Task: estimate the r²SCAN+D3(BJ) result for the zirconium tantalum telluride Zr₃TaTe₈ (R3̄m, rhombohedral).
Answer: a-axis lattice constant 7.787 Å, lattice constant c 21.01 Å, density 6.662 g cm⁻³, average nearest-neighbor distance 2.850 Å and average spacing between adjacent layers 7.004 Å

Q: What does r²SCAN give for oxygen-site chlorine in Al₂CuO₄ spinel (doped with 12.5% chlorine)?
A: The a-axis lattice constant is 8.284 Å, the average nearest-neighbor distance at the 4-coordinate dopant site is 2.358 Å and the relative change in mean atomic volume is 7.850 %.

Q: What does r²SCAN give for Al₂CO (P4̄m2, tetragonal)?
A: The a-axis lattice constant is 3.274 Å and the lattice constant c is 4.140 Å.

Task: estimate the r²SCAN+D3(BJ) result for As14BeTe20 (R-3).
Answer: a-axis lattice constant 10.48 Å and lattice constant c 29.99 Å

Q: What does r²SCAN give for Hg₆CdSeTe₆ (Imm2, orthorhombic)?
A: The a-axis lattice constant is 4.614 Å, the length of lattice vector b is 32.25 Å and the lattice constant c is 6.497 Å.

Task: estimate the r²SCAN result for palladium-site gold in BaCa₃Pd intermetallic (I4mm, tetragonal) (substitution level 1/5).
Answer: a-axis lattice constant 5.811 Å, lattice constant c 11.93 Å, average nearest-neighbor distance at the 6-coordinate dopant site 2.984 Å and relative change in mean atomic volume 0.977 %

Q: What does r²SCAN give for Sc5Ru (P-1)?
A: The a-axis lattice constant is 3.312 Å, the length of lattice vector b is 5.848 Å, the lattice constant c is 7.711 Å, the density is 4.068 g cm⁻³, the average nearest-neighbor distance is 2.811 Å and the average distance d_avg from Ru to the 8 nearest atoms is 2.758 Å.

Task: estimate the PBEsol result for ErPd2Si2 (I4/mmm).
Answer: a-axis lattice constant 4.097 Å and lattice constant c 9.910 Å
Experimentally, ErPd2Si2 (I4/mmm) has a = 4.099, c = 9.876 Å (tetragonal ThCr2Si2-type, 300 K, powder X-ray diffraction).

Q: What does r²SCAN give for the zirconium ruthenium carbide ZrRu₃C (R3̄m, rhombohedral)?
A: The a-axis lattice constant is 5.761 Å, the lattice constant c is 7.062 Å, the density is 9.974 g cm⁻³, the average nearest-neighbor distance is 2.206 Å and the average distance d_avg from Zr to the 12 nearest atoms is 2.881 Å.

Q: What does r²SCAN give for AuAg intermetallic (Pmma, orthorhombic)?
A: The a-axis lattice constant is 4.825 Å, the length of lattice vector b is 2.854 Å, the lattice constant c is 5.060 Å, the density is 14.53 g cm⁻³, the average nearest-neighbor distance is 2.854 Å and the smallest interatomic separation is 2.854 Å.

Q: What does PBEsol give for nitrogen-site carbon (site 1 of 5) in chromium titanium tungsten nitride Cr₂TiW₂N₅ (P3m1, trigonal) (substitution level 1/20)?
A: The a-axis lattice constant is 2.798 Å, the lattice constant c is 13.49 Å, the average nearest-neighbor distance at the 6-coordinate dopant site is 2.103 Å and the relative change in mean atomic volume is 0.180 %.

Q: What does r²SCAN give for copper-site magnesium in Cu₂GeS₃ (Imm2, orthorhombic) (substitution level 1/10)?
A: The a-axis lattice constant is 3.864 Å, the length of lattice vector b is 11.13 Å, the lattice constant c is 5.229 Å, the average nearest-neighbor distance at the 4-coordinate dopant site is 2.436 Å and the relative change in mean atomic volume is 2.437 %.

Task: estimate the r²SCAN result for As substituting for Se (site 4 of 4) in LaSe2 (Pma2) (1 in 16).
Answer: a-axis lattice constant 8.475 Å, length of lattice vector b 4.253 Å, lattice constant c 8.714 Å, average nearest-neighbor distance at the 2-coordinate dopant site 2.486 Å and relative change in mean atomic volume -0.456 %

Q: What does r²SCAN give for InAl3P4 (Pm)?
A: The a-axis lattice constant is 6.476 Å, the length of lattice vector b is 3.934 Å and the lattice constant c is 6.825 Å.

Q: What does r²SCAN give for Hf₂PdNi₃Al₂ intermetallic (P3m1, trigonal)?
A: The a-axis lattice constant is 4.100 Å, the lattice constant c is 8.179 Å, the density is 9.672 g cm⁻³, the average nearest-neighbor distance is 2.505 Å and the smallest interatomic separation is 2.442 Å.

Q: What does r²SCAN give for gallium-site boron (site 1 of 2) in indium gallium antimonide In₂GaSb₃ (P3m1, trigonal) (substitution level 1/8)?
A: The a-axis lattice constant is 4.500 Å, the lattice constant c is 22.32 Å, the average nearest-neighbor distance at the 4-coordinate dopant site is 2.443 Å and the relative change in mean atomic volume is -1.578 %.

Task: estimate the r²SCAN result for Ba2SrGa (P4/mmm).
Answer: a-axis lattice constant 4.183 Å, lattice constant c 10.79 Å, density 3.801 g cm⁻³, average nearest-neighbor distance 3.672 Å and smallest interatomic separation 3.501 Å

Task: estimate the r²SCAN result for HgZn3Se4 (P3m1).
Answer: a-axis lattice constant 4.075 Å and lattice constant c 13.53 Å

Task: estimate the r²SCAN result for As substituting for Si in SrAgSi (P63/mmc) (1 in 8).
Answer: a-axis lattice constant 4.366 Å, lattice constant c 9.165 Å, average nearest-neighbor distance at the 3-coordinate dopant site 2.587 Å and relative change in mean atomic volume -0.196 %

Task: estimate the r²SCAN result for YNiAl₅ intermetallic (P4/mmm, tetragonal).
Answer: a-axis lattice constant 4.203 Å and lattice constant c 6.798 Å

Q: What does PBEsol give for copper-site iron in ZrNiCuAl intermetallic (F4̄3m, cubic) (substitution level 1/8)?
A: The a-axis lattice constant is 6.102 Å, the average nearest-neighbor distance at the 8-coordinate dopant site is 2.616 Å and the relative change in mean atomic volume is -0.380 %.

Task: estimate the r²SCAN result for the calcium hafnium oxide Ca₂Hf₃O₈ (C2/m, monoclinic).
Answer: a-axis lattice constant 11.30 Å, length of lattice vector b 6.432 Å, lattice constant c 5.366 Å, density 6.778 g cm⁻³, average nearest-neighbor distance 2.099 Å and lattice angle β of the conventional cell 110.9 °

Task: estimate the HSE06 result for Ti₄Hf₄Pb₈SeO₂₃ (P1, triclinic).
Answer: a-axis lattice constant 7.765 Å, length of lattice vector b 9.204 Å and lattice constant c 9.956 Å

Task: estimate the r²SCAN+D3(BJ) result for oxygen-site phosphorus (site 2 of 4) in BiIO₄ (Pca2₁, orthorhombic) (substitution level 1/16).
Answer: a-axis lattice constant 5.720 Å, length of lattice vector b 11.26 Å, lattice constant c 5.814 Å, average distance from the dopant atom to the nearest neighboring atom 2.458 Å and relative change in mean atomic volume 5.083 %